{"compound": "rhombohedral BiI₃", "system": "two-dimensional crystal, 3-layer", "lab value": "BiI3 (R-3): ionisation energy = 6 eV (film, ultraviolet photoelectron spectroscopy)", "method": "HSE06@PBE", "ionization potential [eV]": 6.8}
{"compound": "Sb₂Te₃", "space_group": "Pnma", "system": "neutral native Sb interstitial, supercell size: 40 atoms, chemical potential limit: Sb-rich", "method": "PBE+D3(BJ)", "formation enthalpy [eV]": 1.5}
{"compound": "Ba₂RuSnO₆", "space_group": "Fm-3m", "method": "r²SCAN+rVV10", "remark": "doubtful", "electronic DOS in a window of about ±0.4 eV centered on the Fermi energy [states/eV per atom]": 0.343, "spin polarization around the Fermi energy [%]": -83.84}
{"compound": "Ga2TeSe", "space_group": "P3m1", "system": "sheet, 1 layer", "method": "HSE06@PBE", "remark": "doubtful", "E_vac − E_CBM [eV]": 3.5}
{"compound": "Hf₂TiC₃", "space_group": "I4/mmm", "system": "(110) facet, 9.0 Å slab", "method": "DFT-PBEsol", "work function φ [eV]": 4.2}
{"compound": "LiAlO₂", "space_group": "P4₁2₁2", "system": "(001) facet, 9.4 Å slab", "method": "rigid-ion Morse (force field)", "surface energy per unit area [J m-2]": 2.0}
{"compound": "Mo₃InSe₃", "space_group": "P6₃/m", "system": "(0001) facet, 11.1 Å slab", "method": "DFT-PBE", "remark": "doubtful: it includes the strain energy of another functional's geometry", "surface energy per unit area [J m-2]": 0.9}
{"compound": "ordered Sc₀.₇₅Al₀.₂₅N", "space_group": "Pm-3m", "method": "RPBE", "Debye temperature derived from elastic moduli [K]": 893.0}
{"compound": "VFeCoAl", "space_group": "F-43m", "system": "(110) facet, 7.9 Å slab", "method": "PBE+rVV10L", "work function φ [eV]": 4.8}
{"compound": "LiAlS2", "space_group": "R3m", "method": "PBE+D4", "remark": "doubtful", "orientationally averaged effective hole mass (harmonic average) [m₀]": 0.905}
{"compound": "ordered Ge₀.₅Si₂.₅N₄", "space_group": "Pm", "system": "C on the N site (site 6 of 8), 1 out of 16", "method": "DFT-PBEsol", "ΔE_sub [eV]": 3.8}
{"compound": "ordered Hf₀.₅Ti₀.₅MoO₄", "space_group": "Pmmm", "method": "DFT-PBEsol", "electronic DOS in a window of about ±0.4 eV centered on the Fermi energy [states/eV per atom]": 0.444, "spin polarization around the Fermi energy [%]": 75.23, "largest atomic spin magnetic moment [Bohr magnetons]": 1.524}
{"compound": "PdAuSn₈", "space_group": "C222", "system": "(010) facet, 5.8 Å slab", "method": "PET-OMAD-S (machine-learned potential)", "surface energy per unit area [J m-2]": 0.4}
{"compound": "layered hexagonal AlN", "space_group": "P63/mmc", "system": "(10-10) surface, 8.6 Å film", "lab value": "AlN (P63mc): ionisation energy = 9.5 eV (air-exposed epitaxial film, unchanged after sputter and anneal, synchrotron ARUPS)", "method": "DFT-PBE", "ionization potential [eV]": 4.7}
{"compound": "ordered W₀.₅Mo₀.₅O₂", "space_group": "Cmmm", "system": "(010) facet, 7.0 Å slab", "method": "DFT-r2SCAN", "remark": "doubtful: it includes the strain energy of another functional's geometry", "surface energy per unit area [J m-2]": 1.4}
{"compound": "Al3PN2", "space_group": "Cmc21", "system": "(110) surface, 15.1 Å film", "method": "rSCAN", "E_vac − E_CBM [eV]": 3.1}
{"compound": "BiSbSe₂Te", "space_group": "R3m", "system": "two-dimensional crystal, 2-layer", "method": "r²SCAN+D3(BJ)", "electron band mass [m₀]": 0.11}
{"compound": "In2SeS", "space_group": "P-3m1", "system": "sheet, 1 layer", "method": "DFT (LDA)", "orientationally averaged effective hole mass (harmonic average) [m₀]": 3.849}
{"compound": "KNiP₃O₉", "space_group": "R3", "method": "PBE+U", "largest atomic spin magnetic moment [Bohr magnetons]": 1.772}
{"compound": "LaY₂", "space_group": "P-6m2", "system": "(11-20) facet, 7.2 Å slab", "method": "DFT-PBEsol", "work function φ [eV]": 2.9}
{"compound": "Pd₂PtCo₃O₆", "space_group": "C2/m", "system": "(100) facet, 4.9 Å slab", "method": "DFT-PBEsol", "work function φ [eV]": 4.9}
{"compound": "hexagonal close-packed Al", "system": "(10-10) facet, 7.4 Å slab", "lab value": "Al (phase not stated): work function = 4.25 eV (average of many determinations)", "method": "DFT-PBEsol", "work function φ [eV]": 4.3}
{"compound": "TiZnTe₄", "space_group": "P2/m", "system": "(100) facet, 17.7 Å slab", "method": "r²SCAN+SOC", "work function φ [eV]": 5.2}
{"compound": "AuGaAl", "space_group": "R-3m", "system": "neutral Al vacancy, 24 atoms per supercell, pure elements as reference", "method": "PET-OMAD-S (machine-learned potential)", "formation enthalpy [eV]": 1.4}